FeAlO$_3$ (Amm2) by DFT-PBEsol (remark: not the ground state) → enthalpy of formation -2.06 eV atom⁻¹
Mg$_6$SeTe$_5$ (R3), +3% biaxial strain in the (10-10) plane by PBE0 → frequency of the lowest Γ-point optical mode (negative values denote imaginary frequencies) 44.48 cm^-1
Al$_2$SrP$_2$ (P6$_3$/mmc), on the lattice of SrAl2As2 by DFT-HSE06 → computed band gap E$_g$ 0.78 eV
Mo$_2$TaTiO$_6$ (R3) by DFT-r2SCAN → density 7.946 g/cm3, average distance from each atom to its closest neighbor 2.047 Å, lattice parameter a 4.840 Å, lattice parameter c 15.97 Å, Ta-site bond length averaged over the 6 nearest neighbours 2.102 Å
Sn$_3$PO$_4$F$_3$ (P1), on the lattice of Ge3PO4F3 by DSH → computed band gap E$_g$ 5.61 eV [experiment: Sn3PO4F3 (R3): optical gap = 4.31 eV (at room temperature, by diffuse reflectance, on a powder)]
gamma′-trinickel aluminide, +3.6% biaxial strain in the (110) plane by HISS → computed band gap E$_g$ 0.00 eV [experiment: unstrained Ni3Al (Cu3Au type, Pm-3m): band gap = 0 eV (a metal, no gap)]
OsO$_4$ (osmium(VIII) oxide) (I$\bar{4}$2m), at 4 GPa by rVV10 → frequency of the lowest Γ-point optical mode (negative values denote imaginary frequencies) 154.3 cm^-1
ScPd2In2 (P-3m1) by DFT-PBEsol (remark: without LO-TO splitting) → highest phonon wavenumber at q = 0 (without LO–TO splitting) 222 cm^-1
Al$_3$Ru$_2$ (I4/mmm), +2% uniaxial strain along [100] by r2SCAN-L → computed band gap E$_g$ 0.00 eV
ScLaNa$_2$SeS$_3$ (Pm), -1% biaxial strain in the (010) plane by r2SCAN50 → computed E$_g$ (direct) 5.280 eV, energy difference ΔE with respect to the unstrained lattice 1.482 meV/atom, avg. in-plane stress (+ = tension) -1.032 GPa
TiB$_3$N$_4$ (Pm) by DFT-HSE06 → enthalpy of formation -0.99 eV atom⁻¹
ordered In$_{0.5}$Al$_{0.5}$BP$_2$ (Pmm2) by DFT-PBEsol (remark: doubtful) → directional harmonic mean hole mass ⟨1/m$_h$*⟩⁻¹ 0.390 mₑ